calcium palladium indium germanide (Ca<sub>3</sub>Pd<sub>2</sub>In<sub>3</sub>Ge) (P-62m) by r2SCAN+D3(BJ)-ATM → computed bandgap energy 0.00 eV
TaNi<sub>3</sub> intermetallic (Fmmm) by r2SCAN meta-GGA → computed bandgap energy 0.00 eV
CrI3 (R-3) by HSE06+D3(BJ) → computed bandgap energy 1.71 eV; vs observed: CrI3 (R-3): optical gap 1.5 eV (film, 1 layer, differential reflectance)
Ge1 Hg1 Rb2 Se4(100) (I-4), slab thickness = 3.9 Å by r2SCAN meta-GGA → computed bandgap energy 1.81 eV
Ag<sub>7</sub>Cu<sub>2</sub> intermetallic (P-1) by HSE06 hybrid DFT → computed bandgap energy 0.00 eV
CrPd<sub>4</sub> intermetallic (I4/m), (001) surface, slab thickness = 5.8 Å by HSEsol (remark: not the ground state) → computed bandgap energy 0.00 eV
C1 Ge1 Si1 Sn1 (Pmm2) by DFT (PBEsol) → computed bandgap energy 0.00 eV
La3Co (Pnma), (100) surface, 3.5 Å film by HSE06 hybrid DFT → computed bandgap energy 0.00 eV; vs observed: bulk La3Co (D0_11, Pnma): band gap 0 eV (a metal, no gap)
Ba2SnTe3 (C2/c), (001) surface, 4.5 Å film by WC → computed bandgap energy 0.92 eV
Br2 Pt1 Se2 (C2/m), two-dimensional crystal, layer count 2 by GW (G₀W₀@r2SCAN) → computed bandgap energy 1.78 eV
cobalt platinum germanide (CoPtGe<sub>4</sub>) (R-3m), (11-20) surface, slab thickness = 8.1 Å by HSE06 hybrid DFT → computed bandgap energy 0.00 eV
palladium tin selenide (Pd<sub>2</sub>SnSe<sub>3</sub>) (P-3m1), (0001) surface, slab thickness = 5.0 Å by DFT (PBEsol) → computed bandgap energy 0.00 eV
Cs2GeF2Br4 (I4/mmm) by HSE06 hybrid DFT → computed bandgap energy 3.48 eV
lanthanum nickel bismuth arsenide (LaNi<sub>2</sub>BiAs) (P4/nmm) by r2SCAN meta-GGA → computed bandgap energy 0.00 eV
Cs<sub>2</sub>Ga<sub>3</sub> intermetallic (I4/mmm), (101) surface, slab thickness = 11.6 Å by BLYP → computed bandgap energy 0.00 eV
C1 Sb2 Ti6(111) (Fm-3m), slab thickness = 19.1 Å by DFT-LDA → computed bandgap energy 0.00 eV
β-PtO2 (Pnnm), (001) surface, 7.9 Å film by DFT (PBEsol) → computed bandgap energy 0.00 eV; vs observed: PtO2 (P-3m1): band gap 1.8 eV (nanostructure, quoted from Jin et al.)
Al1 Ga3 P3 Sb1(11-20) (R3m), slab thickness = 9.9 Å by DFT (PBEsol) → computed bandgap energy 0.48 eV
Ti<sub>3</sub>Ga intermetallic (Pm-3m), (111) surface, slab thickness = 13.7 Å by HISS → computed bandgap energy 0.00 eV
indium bismuth sulfide (InBiS<sub>2</sub>) (P2<sub>1</sub>/m) by rev-vdW-DF2 → computed bandgap energy 0.00 eV
CuSbS (Pnma) by HSE06 hybrid DFT → computed bandgap energy 0.67 eV
HfPd<sub>2</sub>Au<sub>6</sub> intermetallic, film, in (100) orientation,, ~12 Å thick, indexed on the ordered crystal's axes by r2SCAN meta-GGA → computed bandgap energy 0.00 eV
zirconium tin oxide (ZrSnO<sub>4</sub>) (I4<sub>1</sub>md) by DD-RSH-CAM → computed bandgap energy 5.19 eV
La6Co2Pd (P-31m), (11-20) surface, 13.9 Å film by HSE06 hybrid DFT → computed bandgap energy 0.00 eV
V<sub>5</sub>Mo<sub>4</sub> intermetallic (I4/mmm), (110) surface, slab thickness = 6.4 Å by HSE06 hybrid DFT → computed bandgap energy 0.00 eV
manganese bromide (MnBr<sub>2</sub>) (P6<sub>3</sub>mc), two-dimensional crystal, layer count 2 by HSE06 hybrid DFT → computed bandgap energy 3.89 eV; vs observed: MnBr2 (P-3m1): band gap 5.1 eV (film, 2 layers, 1.7 K, scanning tunnelling spectroscopy)
Au<sub>5</sub>Zn<sub>4</sub>Al intermetallic (P4/mmm), (110) surface, slab thickness = 4.5 Å by HISS → computed bandgap energy 0.00 eV
YNi<sub>4</sub>SnAl<sub>2</sub> intermetallic (C2/m) by HSE06 hybrid DFT → computed bandgap energy 0.00 eV
Ca2RhZn3 (P63/mmc), (10-10) surface, 9.2 Å film by DFT (PBEsol) → computed bandgap energy 0.00 eV
tantalum niobium selenide (Ta<sub>3</sub>NbSe<sub>8</sub>) (P-3m1) by HSE06+D3(BJ) → computed bandgap energy 0.00 eV
MgZrAl intermetallic, film, in (10-10) orientation,, ~14 Å thick, indexed on the ordered crystal's axes by HISS → computed bandgap energy 0.00 eV
Ba2 F1 N2(010) (C2/c), slab thickness = 8.2 Å by HSE06 hybrid DFT → computed bandgap energy 0.56 eV